Calculated properties

HSE predicts that orthorhombic perovskite thulium orthoferrite has an a-axis length of 5.541 angstrom, a lattice constant b of 7.566 angstrom and a length of lattice vector c of 5.205 angstrom. Measurements on it find a = 5.576, b = 7.584, c = 5.251 Å (diffraction, on the paper's own axes). r2SCAN+rVV10, corrected for spin-orbit coupling gives Ba3ThSe7 (space group Imm2) a ΔH_f of -1.9 eV atom⁻¹.